DFT results

HSE06 hybrid DFT predicts that LuRh(BO3)2 (No. 148) has a theoretical direct band gap of 4.09 eV.
HSE06 hybrid DFT predicts that Na3TaS4 (P-421c) has a theoretical direct band gap of 3.15 eV.
r²SCAN+rVV10 predicts that zirconium trichloride (No. 2) has a theoretical direct band gap of 0.44 eV.
HSE06 hybrid DFT predicts that SrCuScTe2Se (No. 63) has a theoretical direct band gap of 1.48 eV.
HSE06 hybrid DFT predicts that V2MoO8 (No. 1) has a theoretical direct band gap of 3.77 eV.
HSE06 hybrid DFT predicts that BiIrS (Pca21) has a theoretical direct band gap of 1.59 eV.
HSE06 hybrid DFT predicts that Na3VOS3 (No. 36) has a theoretical direct band gap of 2.97 eV.
DFT (PBE) predicts that Nb4Co5Sb5 (I-4) has a theoretical direct band gap of 1.20 eV.
r²SCAN+rVV10 gives SnGeF8 (No. 38) a theoretical direct band gap of 4.84 eV.
HSE06 hybrid DFT gives CrOF (No. 131) a theoretical direct band gap of 4.57 eV.
HSE06 hybrid DFT gives BeAl2TiO6 (No. 2) a theoretical direct band gap of 4.69 eV.
r²SCAN+U gives LiMg2CoO4 (No. 166) a theoretical direct band gap of 1.49 eV.
DFT (PBE) gives vacancy-ordered double perovskite cesium hexachloropalladate(IV) a theoretical direct band gap of 1.46 eV.
r²SCAN+U gives iron(II) fluoride (No. 12) a theoretical direct band gap of 3.08 eV.
r2SCAN meta-GGA predicts that SrCdO2 (No. 166) has a theoretical direct band gap of 2.74 eV.
r²SCAN+U predicts that RbPdCrF6 (No. 216) has a theoretical direct band gap of 2.27 eV.
HSE06 hybrid DFT gives antifluorite lithium selenide a theoretical direct band gap of 4.41 eV, a density ρ of 2.89 g/cc and an energy above the lowest-energy combination of other phases of -326 meV atom⁻¹. Experimentally, Li2Se (Fm-3m) has a density of 2.83 g/cm³ (fluorite, X-ray).
HSE06 hybrid DFT gives Y2In3N5 (No. 36) a theoretical direct band gap of 2.26 eV.
HSE06 hybrid DFT predicts that BaMg2Sb2 (P-3m1) has a theoretical direct band gap of 2.11 eV.
HSE06 hybrid DFT predicts that Li2YScO4 (Pmc21) has a theoretical direct band gap of 6.09 eV.
HSE06 hybrid DFT predicts that RbSbB2O6 (No. 31) has a theoretical direct band gap of 5.27 eV.
DFT (PBE) gives bismuth triiodide (No. 182) a theoretical direct band gap of 1.41 eV. As measured, BiI3 (R-3) has a smallest direct gap of 1.96 eV (single crystal, spectroscopic ellipsometry).
HSE06 hybrid DFT gives normal spinel magnesium orthotitanate (No. 227) a theoretical direct band gap of 6.40 eV and a density ρ of 3.64 g/cc. Experiment gives Mg2TiO4 (Fd-3m) a density of 3.52 g/cm³ (single crystal, synthetic octahedral crystals, specific gravity).
r²SCAN+U predicts that VReCl6 (No. 162) has a theoretical direct band gap of 1.02 eV.